DFT results

AgAuCl4 (space group C2/m), +1.5% uniaxial strain along [001] by r2SCANh => calculated bandgap energy 1.54 eV
RbMgCuTe2 (space group I-4m2), +3% uniaxial strain along [110], other dimensions held by DFT (PBEsol) => strain energy 3.086 meV per atom, uniaxial stress σ (positive in tension) 1.150 GPa
W2Ru5 (space group R-3m), +1.2% biaxial strain in the (0001) plane by r2SCAN meta-GGA => out-of-plane strain normal to (0001) -0.754 %
orthorhombic ordered W0.375Mo0.625 (space group Imm2) by r2SCAN meta-GGA => cell volume per atom 15.7 Å³/atom
NaInO2 (space group R-3m), -1.6% uniaxial strain along [1-100] by r2SCAN meta-GGA => strain energy 2.089 meV per atom, uniaxial stress σ (positive in tension) -3.242 GPa
cubic Re4Fe7RhSi4 (space group P-43m) by MACE-MPA-0 (machine-learned potential) => cell volume per atom 12.1 Å³/atom
trigonal TaPtSSe3 (space group P3m1) by r2SCAN+D3(BJ) => bulk modulus B_0 43 GPa
tetragonal Ta7Mo (space group P4/mmm), under biaxial strain of +1% in the (001) plane by optPBE-vdW (remark: doubtful) => strain energy 2.413 meV per atom
tetragonal Sc2FeAl4Ge2 (space group I4/mmm) by MACE-MPA-0 (machine-learned potential) => cell volume per atom 17.2 Å³/atom
L12 FePt3 (space group Pm-3m), uniaxial strain ε = +0.8% along [111] by MEAM (force field) (remark: not the ground state) => cell volume per atom 14.2 Å³/atom; vs experiment: unstrained FePt3 (Pm-3m): volume = 14.42 Å³/atom (diffraction)
Mg2C (space group Fm-3m), -0.75% biaxial strain in the (001) plane by PET-MAD-S 1.6 (machine-learned potential) => cell volume per atom 13.2 Å³/atom
chalcopyrite CuAlSe2 (space group I-42d), +3% biaxial strain in the (100) plane, other dimensions held by optB86b-vdW+U => hole conductivity effective mass (directional harmonic mean) 0.382 mₑ
trigonal V2CoNi2Si4 (space group P3m1) by SCAN+rVV10 => density of electronic states g(E) within roughly 0.2 eV on either side of the Fermi level 0.411 states/eV per atom, spin polarization ratio near the Fermi energy 54.78 %, maximum atom-resolved spin moment 0.735 μB
Nb3SnS5Se3 (space group P3m1) by HSE06 hybrid DFT => density of electronic states g(E) within roughly 0.4 eV on either side of the Fermi level 0.385 states/eV per atom
orthorhombic Mn2B (space group Fddd) by DFT (PBEsol) => density of electronic states g(E) within roughly 0.4 eV on either side of the Fermi level 0.982 states/eV per atom
rhombohedral Ti2Ni3Rh3 (space group R-3m) by r2SCAN meta-GGA => density 9.375 g/cc, mean distance to the closest neighbouring atom 2.613 angstrom, lattice constant a 5.292 angstrom, c-axis length 12.72 angstrom, average Ni-site bond length (12 nearest neighbors) 2.630 angstrom